lanthanum fluorosulfide [R$\bar{3}$m] by AM05 -> mean atomic volume 23.0 A^3/atom; vs measured: LaSF (P4/nmm): volume 18.96 Å³/atom (diffraction)
rutile vanadium dioxide by PBEsol+U -> mean atomic volume 9.9 A^3/atom; vs measured: volume 9.77 Å³/atom (diffraction)
Fe$_2$BC [Amm2] by WC -> mean atomic volume 7.7 A^3/atom
K3GeSe3 [C2/m] by PET-MAD-S 1.6 (machine-learned potential) -> mean atomic volume 31.7 A^3/atom
ordered Cs$_{0.5}$Li$_{0.5}$CuBr$_2$ [I222] by PBE0 -> mean atomic volume 33.9 A^3/atom
tetragonal silver cadmium iodide [I$\bar{4}$2m] by r²SCAN -> mean atomic volume 38.5 A^3/atom
Au$_3$Ni [C2/m] by GGA-PBEsol -> mean atomic volume 15.5 A^3/atom
ordered Mg$_{0.5}$Zn$_{0.5}$PbTe$_2$ [R3m] by HSE -> mean atomic volume 38.2 A^3/atom